Computed values

Boltzmann equation in PET-OMat, on a structure that the potential relaxed and DFT didn't gives zinc chromite (space group Fd-3m) (temperature: 300) a fractional contribution of the wave-like channel to κ_ph at T = 300 K from the BTE using a machine-learning potential (MLP) of 1.68 %, a four-phonon scattering fraction for heat-carrying phonons at 300 K (BTE, MLIP) of 5.0 %, a κ-weighted median phonon MFP (MLIP, BTE, 300 K) of 165.7 nm, a κ_lat (a axis, 300 K, MLIP-BTE) of 36.64 W/mK, a lattice thermal conductivity κ_b at 300 K from BTE calculations with an ML potential of 36.64 W/mK and a κ_ph ∥ c (300 K, BTE, ML potential) of 36.64 W/mK.
Boltzmann equation in PET-MAD, on a structure that the potential relaxed and DFT didn't predicts that yttrium tungstate (space group P-1) (temperature: 300) has a fractional contribution of the wave-like channel to κ_ph at T = 300 K from the BTE using a machine-learning potential (MLP) of 34.00 %, a four-phonon scattering fraction for heat-carrying phonons at 300 K (BTE, MLIP) of 9.0 %, a κ-weighted median phonon MFP (MLIP, BTE, 300 K) of 7.6 nm, a κ_lat (a axis, 300 K, MLIP-BTE) of 1.61 W/mK, a lattice thermal conductivity κ_b at 300 K from BTE calculations with an ML potential of 1.42 W/mK and a κ_ph ∥ c (300 K, BTE, ML potential) of 1.49 W/mK.
Boltzmann equation in PET-MAD, on a structure that the potential relaxed and DFT didn't gives wakefieldite (yttrium vanadate) (temperature: 300) a fractional contribution of the wave-like channel to κ_ph at T = 300 K from the BTE using a machine-learning potential (MLP) of 4.51 %, a four-phonon scattering fraction for heat-carrying phonons at 300 K (BTE, MLIP) of 9.0 %, a κ-weighted median phonon MFP (MLIP, BTE, 300 K) of 22.3 nm, a κ_lat (a axis, 300 K, MLIP-BTE) of 7.32 W/mK, a lattice thermal conductivity κ_b at 300 K from BTE calculations with an ML potential of 7.32 W/mK and a κ_ph ∥ c (300 K, BTE, ML potential) of 12.95 W/mK. In experiments on it, the thermal conductivity is 8.9 W/(m K) (in the basal plane, 295 K, quasi-one-dimensional flash method) and the thermal conductivity is 12.1 W/(m K) (along c, 295 K, quasi-one-dimensional flash method).
Boltzmann equation in PET-MAD, on a structure that the potential relaxed and DFT didn't gives Lu2AlSbSiB2O12 (space group R3) (temperature: 300) a fractional contribution of the wave-like channel to κ_ph at T = 300 K from the BTE using a machine-learning potential (MLP) of 4.05 %, a four-phonon scattering fraction for heat-carrying phonons at 300 K (BTE, MLIP) of 2.3 %, a κ-weighted median phonon MFP (MLIP, BTE, 300 K) of 61.4 nm, a κ_lat (a axis, 300 K, MLIP-BTE) of 7.78 W/mK, a lattice thermal conductivity κ_b at 300 K from BTE calculations with an ML potential of 7.78 W/mK and a κ_ph ∥ c (300 K, BTE, ML potential) of 6.55 W/mK.
Boltzmann equation in PET-MAD, on a structure that the potential relaxed and DFT didn't predicts that LuScPt2Sb2 (space group I-42d) (temperature: 300, grain: 50) has a fractional contribution of the wave-like channel to κ_ph at T = 300 K from the BTE using a machine-learning potential (MLP) of 3.89 %, a four-phonon scattering fraction for heat-carrying phonons at 300 K (BTE, MLIP) of 4.8 %, a κ-weighted median phonon MFP (MLIP, BTE, 300 K) of 83.4 nm, a κ_lat (a axis, 300 K, MLIP-BTE) of 6.92 W/mK, a lattice thermal conductivity κ_b at 300 K from BTE calculations with an ML potential of 6.92 W/mK and a κ_ph ∥ c (300 K, BTE, ML potential) of 6.83 W/mK.
Boltzmann equation in PET-MAD, on a structure that the potential relaxed and DFT didn't predicts that GaAlF6 (space group R-3) (temperature: 300) has a fractional contribution of the wave-like channel to κ_ph at T = 300 K from the BTE using a machine-learning potential (MLP) of 3.34 %, a four-phonon scattering fraction for heat-carrying phonons at 300 K (BTE, MLIP) of 5.7 %, a κ-weighted median phonon MFP (MLIP, BTE, 300 K) of 21.5 nm, a κ_lat (a axis, 300 K, MLIP-BTE) of 10.32 W/mK, a lattice thermal conductivity κ_b at 300 K from BTE calculations with an ML potential of 10.32 W/mK and a κ_ph ∥ c (300 K, BTE, ML potential) of 14.15 W/mK.
Boltzmann equation in PET-MAD, on a structure that the potential relaxed and DFT didn't predicts that Cu2InGaO4 (space group P-3m1) (temperature: 300) has a fractional contribution of the wave-like channel to κ_ph at T = 300 K from the BTE using a machine-learning potential (MLP) of 2.06 %, a four-phonon scattering fraction for heat-carrying phonons at 300 K (BTE, MLIP) of 13.5 %, a κ-weighted median phonon MFP (MLIP, BTE, 300 K) of 68.7 nm, a κ_lat (a axis, 300 K, MLIP-BTE) of 8.59 W/mK, a lattice thermal conductivity κ_b at 300 K from BTE calculations with an ML potential of 8.59 W/mK and a κ_ph ∥ c (300 K, BTE, ML potential) of 19.23 W/mK.
Boltzmann equation in PET-MAD, on a structure that the potential relaxed and DFT didn't predicts that Be2B2O5 (space group P2_1) (temperature: 300) has a fractional contribution of the wave-like channel to κ_ph at T = 300 K from the BTE using a machine-learning potential (MLP) of 0.36 %, a four-phonon scattering fraction for heat-carrying phonons at 300 K (BTE, MLIP) of 1.8 %, a κ-weighted median phonon MFP (MLIP, BTE, 300 K) of 151.2 nm, a κ_lat (a axis, 300 K, MLIP-BTE) of 70.45 W/mK, a lattice thermal conductivity κ_b at 300 K from BTE calculations with an ML potential of 106.55 W/mK and a κ_ph ∥ c (300 K, BTE, ML potential) of 66.69 W/mK.
Boltzmann equation in PET-MAD, on a structure that the potential relaxed and DFT didn't predicts that ZrRhBi (space group P6_3mc) (temperature: 300) has a fractional contribution of the wave-like channel to κ_ph at T = 300 K from the BTE using a machine-learning potential (MLP) of 2.00 %, a four-phonon scattering fraction for heat-carrying phonons at 300 K (BTE, MLIP) of 5.0 %, a κ-weighted median phonon MFP (MLIP, BTE, 300 K) of 40.5 nm, a κ_lat (a axis, 300 K, MLIP-BTE) of 4.83 W/mK, a lattice thermal conductivity κ_b at 300 K from BTE calculations with an ML potential of 4.83 W/mK and a κ_ph ∥ c (300 K, BTE, ML potential) of 3.48 W/mK.
Boltzmann equation in PET-MAD, on a structure that the potential relaxed and DFT didn't gives Lu5Y5Ni4Pt4Au2Sn2Sb8 (space group I-4) (temperature: 300) a fractional contribution of the wave-like channel to κ_ph at T = 300 K from the BTE using a machine-learning potential (MLP) of 16.00 %, a four-phonon scattering fraction for heat-carrying phonons at 300 K (BTE, MLIP) of 3.0 %, a κ-weighted median phonon MFP (MLIP, BTE, 300 K) of 74.4 nm, a κ_lat (a axis, 300 K, MLIP-BTE) of 1.82 W/mK, a lattice thermal conductivity κ_b at 300 K from BTE calculations with an ML potential of 1.82 W/mK and a κ_ph ∥ c (300 K, BTE, ML potential) of 2.05 W/mK.
Boltzmann equation in PET-OMat, on a structure that the potential relaxed and DFT didn't gives BaSr4Co2N4 (space group P4/ncc) (temperature: 300) a fractional contribution of the wave-like channel to κ_ph at T = 300 K from the BTE using a machine-learning potential (MLP) of 12.43 %, a four-phonon scattering fraction for heat-carrying phonons at 300 K (BTE, MLIP) of 14.3 %, a κ-weighted median phonon MFP (MLIP, BTE, 300 K) of 37.5 nm, a κ_lat (a axis, 300 K, MLIP-BTE) of 2.27 W/mK, a lattice thermal conductivity κ_b at 300 K from BTE calculations with an ML potential of 2.27 W/mK and a κ_ph ∥ c (300 K, BTE, ML potential) of 2.22 W/mK.
Boltzmann equation in PET-MAD, on a structure that the potential relaxed and DFT didn't predicts that Cu2HgSiSe4 (space group I-42m) (temperature: 300) has a fractional contribution of the wave-like channel to κ_ph at T = 300 K from the BTE using a machine-learning potential (MLP) of 7.89 %, a four-phonon scattering fraction for heat-carrying phonons at 300 K (BTE, MLIP) of 21.8 %, a κ-weighted median phonon MFP (MLIP, BTE, 300 K) of 49.5 nm, a κ_lat (a axis, 300 K, MLIP-BTE) of 1.48 W/mK, a lattice thermal conductivity κ_b at 300 K from BTE calculations with an ML potential of 1.48 W/mK and a κ_ph ∥ c (300 K, BTE, ML potential) of 1.24 W/mK.